1. Ga2Ge2O7 (C2/c): DFT-PBE average electron effective mass 0.29 m0
2. La3Pb (#221): DFT (LDA) incompressibility 48 GPa
3. HfSnS4 (#164): HSEsol calculated bandgap energy 1.6 eV
4. h-BN (P63/mmc), -2.4% uniaxial strain along [1-100]: HSE06@PBE (remark: doubtful: the cells may differ in a second way, such as a distortion that only some of them made, so their differences needn't come from the stated change) calculated Eg^dir 4.864 eV [expt.: BN (hexagonal (h-BN), P63/mmc): smallest direct gap 6.4 eV (film, 300 K, photocurrent spectroscopy)]